First-principles data

Within DFT (LDA), cubic perovskite RbFeF3 (remark: not the ground state) is found to have a largest on-site spin moment of 3.688 Bohr magnetons. Experimentally, it has an ordered moment of 4.6 μB (for Fe).
An atomically thin sheet of manganese difluoride was studied in hybrid DFT (HSE06), where its largest on-site spin moment equals 4.655 Bohr magnetons.
GaFeO3 in R32 (+2.4% biaxial strain in the (11-20) plane) was studied in DFT-PBE (remark: not the ground state), where its largest on-site spin moment equals 4.031 Bohr magnetons, its energy difference ΔE with respect to the unstrained lattice equals 10.19 meV per atom and its mean in-plane stress σ∥ (positive = tensile) equals 6.476 GPa. Experiment gives unstrained GaFeO3 (Pc2_1n, Pna21) an ordered moment of 4.5 μB (for Fe, Fe2 site).
Eu6 In1 Zn1 in P-6m2 was studied in DFT-PBEsol, where its largest on-site spin moment equals 6.987 Bohr magnetons.
Within DFT-PBEsol, Co3 Li4 Ni1 O8 in R-3m (remark: doubtful) is found to have a largest on-site spin moment of 0.822 Bohr magnetons.
MoOBr in F-43m was studied in DFT-PBE (remark: not the ground state; doubtful), where its largest on-site spin moment equals 2.499 Bohr magnetons.
Within PBE+U, NiO in Fm-3m (-1.2% biaxial strain in the (001) plane) (remark: not the ground state; doubtful) is found to have a largest on-site spin moment of 1.809 Bohr magnetons. Measurements on unstrained NiO (rhombohedrally distorted rocksalt, antiferromagnetic, Fm-3m) find an ordered moment of 1.9 μB (for Ni, 7.7 K, neutron powder diffraction).
Within DFT (LDA), Hg1 Mn1 Se1 Te1 in P3m1 is found to have a largest on-site spin moment of 4.583 Bohr magnetons.